DFT results

When Ru2GeSi (P4/mmm) (+2% biaxial strain in the (110) plane, other dimensions held) is calculated with PBEsol (remark: doubtful), the Fermi velocity averaged over the Fermi surface is 7.589 10⁵ m/s.

When hcp Ag (P6_3/mmc, No. 194) (-3% (0001) biaxial strain, out-of-plane dimension fixed) is calculated with LDA (VWN), the Fermi velocity averaged over the Fermi surface is 13.14 10⁵ m/s.

When half-Heusler MnCoSb is calculated with LDA, the Fermi velocity averaged over the Fermi surface is 1.631 10⁵ m/s and the highest spin magnetic moment among all atomic sites is 2.802 μB.

We ran r2SCAN on SrSnCSe (R3m) (at 2 GPa) and found that its Fermi velocity averaged over the Fermi surface is 2.164 10⁵ m/s.

We ran PBE on AgCuAl (R3m, No. 160) (same cell size and shape as AgCuIn) and found that its Fermi velocity averaged over the Fermi surface is 9.959 10⁵ m/s.

We ran PBEsol on Mg2CeLa (Fm-3m) (-1% biaxial strain in the (001) plane) and found that its Fermi velocity averaged over the Fermi surface is 1.137 10⁵ m/s, its highest spin magnetic moment among all atomic sites is 0.780 μB, its elastic strain energy is 0.718 meV atom⁻¹ and its direction-averaged in-plane stress σ_ip (positive for tension) is -0.370 GPa.

We ran SCAN on B2 MnPd (remark: not the ground state; doubtful) and found that its Fermi velocity averaged over the Fermi surface is 5.519 10⁵ m/s.

When Cu3Co (Cmmm) is calculated with LDA, the Fermi velocity averaged over the Fermi surface is 3.807 10⁵ m/s, the spin polarisation near the Fermi level is -47.70 % and the highest spin magnetic moment among all atomic sites is 1.306 μB.

When L12 Cu3Pd (Pm-3m) is calculated with r²SCAN+rVV10 (remark: doubtful), the Fermi velocity averaged over the Fermi surface is 6.735 10⁵ m/s.

When KTiPCl (R3m, No. 160) is calculated with LDA, the Fermi velocity averaged over the Fermi surface is 1.000 10⁵ m/s and the highest spin magnetic moment among all atomic sites is 0.631 μB.

When L12 Pd3Sn (Pm-3m) (on the lattice of Pd3Ga) is calculated with WC, the Fermi velocity averaged over the Fermi surface is 2.629 10⁵ m/s.

When HfN (P6_3/mmc, No. 194) (-0.8% [0001] uniaxial strain) is calculated with PBE (remark: doubtful), the Fermi velocity averaged over the Fermi surface is 6.612 10⁵ m/s.

When δ-NbN is calculated with PW91, the Fermi velocity averaged over the Fermi surface is 8.522 10⁵ m/s.

When Ni2ZnCu (Fm-3m, No. 225) is calculated with PBEsol, the Fermi velocity averaged over the Fermi surface is 6.001 10⁵ m/s, the Voigt–Reuss–Hill shear modulus is 63.43 GPa, the Young's modulus (Voigt–Reuss–Hill average) is 170.7 GPa, the elastic stiffness c11 is 208.8 GPa, the elastic stiffness c12 is 171.3 GPa and the elastic stiffness c44 is 134.4 GPa.

We ran rVV10 on GaInNSb (R3m, No. 160) (remark: doubtful) and found that its Fermi velocity averaged over the Fermi surface is 8.797 10⁵ m/s.

When L12 Au3Ni (at 8 GPa) is calculated with PBE, the Fermi velocity averaged over the Fermi surface is 4.872 10⁵ m/s.

We ran PBE on Tl2SbBi (P4/mmm) (remark: doubtful) and found that its Fermi velocity averaged over the Fermi surface is 6.584 10⁵ m/s.

We ran PBE on CoFe (Pm-3m, No. 221) (at 6 GPa) (remark: doubtful) and found that its Fermi velocity averaged over the Fermi surface is 3.462 10⁵ m/s.

We ran LAK on Sb (Pm-3m, No. 221) (at 2 GPa) and found that its Fermi velocity averaged over the Fermi surface is 16.33 10⁵ m/s.

We ran PBE on Nb2CN (P4/mmm, No. 123) (+2.25% shear deformation between [110] and [001]) and found that its Fermi velocity averaged over the Fermi surface is 7.885 10⁵ m/s, its elastic strain energy is 2.395 meV atom⁻¹ and its shearing stress is 3.064 GPa.

We ran r²SCAN+rVV10 on PtNi3 (Pm-3m, No. 221) (same cell size and shape as MnNi3) (remark: doubtful) and found that its Fermi velocity averaged over the Fermi surface is 2.625 10⁵ m/s.

When CoZnO2 (P3m1, No. 156) is calculated with PBEsol (remark: not the ground state), the Fermi velocity averaged over the Fermi surface is 1.028 10⁵ m/s, the spin polarisation near the Fermi level is -73.77 % and the highest spin magnetic moment among all atomic sites is 2.288 μB.

When ordered TiSi0.5Ge0.5 (Pmmm, No. 47) is calculated with PBE+SOC, the Fermi velocity averaged over the Fermi surface is 3.944 10⁵ m/s.

We ran PBE+D3 on GaAlNAs (P3m1, No. 156) (under biaxial strain of -1% in the (0001) plane) and found that its Fermi velocity averaged over the Fermi surface is 3.837 10⁵ m/s, its elastic strain energy is 1.969 meV atom⁻¹ and its direction-averaged in-plane stress σ_ip (positive for tension) is -1.858 GPa.

When Co2FeSi (Fm-3m, No. 225) is calculated with WC, the Fermi velocity averaged over the Fermi surface is 2.643 10⁵ m/s and the highest spin magnetic moment among all atomic sites is 2.737 μB. Experimentally, it has an ordered moment of 2.6 μB (L2_1 full Heusler, for Fe, 300 K, XMCD at L2).

We ran PBEsol on L11 NiCu and found that its Fermi velocity averaged over the Fermi surface is 3.392 10⁵ m/s.

We ran r2SCAN on ZrN (P6_3/mmc, No. 194) (under biaxial strain of +3% in the (0001) plane) (remark: doubtful) and found that its Fermi velocity averaged over the Fermi surface is 4.504 10⁵ m/s.

We ran LDA on B2 TiRh (remark: doubtful) and found that its Fermi velocity averaged over the Fermi surface is 3.005 10⁵ m/s.

When NaAuCl2 (P4/mmm, No. 123) (same cell size and shape as NaAgCl2) is calculated with PBE, the Fermi velocity averaged over the Fermi surface is 3.497 10⁵ m/s.

When Ta2MnFe (P4/mmm, No. 123) is calculated with PBE (remark: doubtful), the Fermi velocity averaged over the Fermi surface is 3.518 10⁵ m/s.

We ran PBEsol on MoSiC2 (P3m1, No. 156) and found that its Fermi velocity averaged over the Fermi surface is 3.786 10⁵ m/s.

When SnSbF (P-6m2, No. 187) is calculated with PBE (remark: doubtful), the Fermi velocity averaged over the Fermi surface is 7.252 10⁵ m/s.